Simulation summary

PBE predicts that the (10-10) surface of TiMoN2 (space group P-3m1) (7.4 Å film) has a calculated band gap of 0.00 eV.

optB88-vdW predicts that a free-standing 2D crystal of ordered In0.5Ga0.5S (space group No. 186) (4-layer) (remark: doubtful) has an electron affinity of 5.47 eV.

Measurements on Ag (Fm-3m) find a work function of 4.3 eV (approximate). RPBE+D3 gives the (311) surface of fcc silver (12.5 Å thick film) a work function of 4.05 eV.

r2SCAN+D3(BJ) predicts that a free-standing 2D crystal of La2GeBr2 (space group No. 166) (3-layer) has an electron affinity of 4.24 eV.

r2SCAN gives an In atom occupying a Ge lattice site in Ge2SiN4 (space group No. 122) (1 out of 8) a lattice constant a of 6.821 Å, a lattice constant c of 6.645 Å, a mean distance from the doped site to its 4 nearest neighbours of 2.083 Å and a change in volume per atom of 3.368 %.

PBEsol gives the (10-10) surface of ordered Sn0.5Ge0.5 (space group No. 164) (slab thickness 3.7 Å, H-passivated) an ionization potential of 4.45 eV.

PBEsol predicts that the (010) surface of CoFeB2 (space group No. 26) (3.9 Å thick film) has a surface energy of 3.34 J/m2.

PET-OMat-S (machine-learned potential) gives the (11-20) surface of ordered AlP0.5As0.5 (space group No. 160) (17.8 Å thick film) a surface energy of 0.76 J/m2.

PET-MAD-S 1.6+D3(BJ) (machine-learned potential) gives Pt2HfS6 (space group No. 12) a volume of 19.7 Å³/atom.

PET-OMAD-S (machine-learned potential) gives the (10-10) surface of zirconium nitride (space group No. 194) (8.2 Å thick film) a surface energy of 2.14 J/m2.

PBEsol gives Au3In2Sb5 (space group No. 160) a volume of 30.7 Å³/atom.

PBE+D3(BJ) predicts that V substituting for Cr in CrO3 (space group Ama2) (1 in 8) has a net spin moment of the cell of 1 μB and a largest spin moment on one atom of 0.508 μB.

LDA predicts that the (100) surface of orthorhombic zinc silicon nitride (space group No. 33) (5.2 Å thick film) has an ionization potential of 5.66 eV.

PBE gives SnPbTe3 (space group No. 160) a formation energy of -0.19 eV/atom.

PBE predicts that NbTiSi4 (space group No. 38) has a lattice constant a of 3.594 Å, a lattice constant b of 3.552 Å and a lattice constant c of 13.79 Å.

PBE gives Pb4SOSeTe (space group No. 10) a bulk modulus of 37 GPa.

PBE gives MnNi6O8 (space group No. 166) (remark: doubtful) a calculated widest gap near the Fermi level of 0.361 eV and a calculated gap between filled and empty levels of 0.184 eV.

PBEsol gives ordered SiTe1.5S0.5 (space group No. 5) a highest zone-centre vibration of the computed cell of 470.7 cm⁻¹ and an energy of mixing from SiS2 and SiTe2 in the I-42d structure of 21.60 meV/atom.

PBE0@PBE predicts that the (001) surface of cristobalite-type germanium dioxide (space group No. 92) (5.4 Å thick film) has an electron affinity of 5.09 eV.

Experimentally, Zr2Cu (I4/mmm) has a formation enthalpy of -32.85 kJ/mol (high-temperature calorimetry). SevenNet-0 (machine-learned potential) predicts that tetragonal Zr2Cu has a formation energy of -0.11 eV/atom.

AM05 predicts that the (010) surface of FeCrTe2 (space group No. 44) (11.4 Å thick film) (remark: doubtful: it includes the strain energy of another functional's geometry) has a surface energy of 0.82 J/m2.

PBE gives Ti2WNbO8 (space group No. 6) (remark: doubtful: it includes the strain energy of another functional's geometry) a formation energy of -2.58 eV/atom.

PBEsol gives CaBaH4Ge2O8 (space group No. 82) (remark: doubtful) a hole mass (harmonic mean over directions) of 2.898 m_e.

PBE gives a free-standing 2D crystal of SnGeSb4Se8 (remark: doubtful) an electron affinity of 5.37 eV.